Calculated properties

| formula | symmetry | method | elastic Debye temperature [K] | expt. |
|---|---|---|---|---|
| BiLaNa2S4 | P2/m | DFT (PBEsol) | 268.7 | - |
| N2SiZn | P3m1 | DFT (PBEsol) | 672.7 | - |
| KNbO4Rb2 | I-42m | DFT (PBEsol) | 195.8 | - |
| HfIn6Sc4Ti | I4/mmm | DFT (PBEsol) | 312.1 | - |
| NbNiTa | Cmmm | MACE-MPA-0 (machine-learned potential) | 246.3 | - |
| K4Pd2SO5 | Cm | SevenNet-l3i5 (machine-learned potential) | 279.8 | - |
| Ti2Au | I4/mmm | DFT-LDA | 305.9 | - |
| GaPdPt2 | Fmmm | MACE-MPA-0 (machine-learned potential) | 238.0 | - |
| KLuO2 | P63/mmc | DFT (PBEsol) | 386.0 | - |
| Ir2MgMo | P4/mmm | DFT (PBEsol) | 395.1 | - |
| O4SiSr2 | Fddd | HSE06 hybrid DFT | 382.9 | - |
| BaO3Sn | Cmcm | DFT (PBEsol) | 418.5 | BaO3Sn (Pm-3m): Debye temperature 522 K (polycrystal, 95% dense, from elastic constants, ultrasonic pulse-echo sound speeds) |
| ScSrZn4 | Pmmm | DFT (PBEsol) | 290.0 | - |
| CdMg2Te6Zn3 | P3m1 | DFT (PBEsol) | 188.5 | - |
| AgSn2Te3 | Immm | DFT-LDA | 202.4 | - |
| AlHfNbO6 | P-31c | DFT (PBEsol) | 586.8 | - |
| Ni2CuAl3 | Cmmm | HSE06 hybrid DFT | 515.0 | - |
| AuAg2In | I-4m2 | DFT (PBEsol) | 185.3 | - |
| Ba2CaSe3 | P-3m1 | N12 | 231.9 | - |
| Bi2Te2SeS | P-1 | r2SCAN meta-GGA | 129.7 | - |
| H3IRb4 | Pm-3m | PET-OMAD-S (machine-learned potential) | 175.8 | - |
| BiNbO6Sr2 | R-3 | DFT (PBEsol) | 328.1 | - |
| AuNi2Zn | I-4m2 | DFT (PBEsol) | 307.1 | - |
| BCaLiO3 | P-1 | DFT (PBEsol) | 507.8 | - |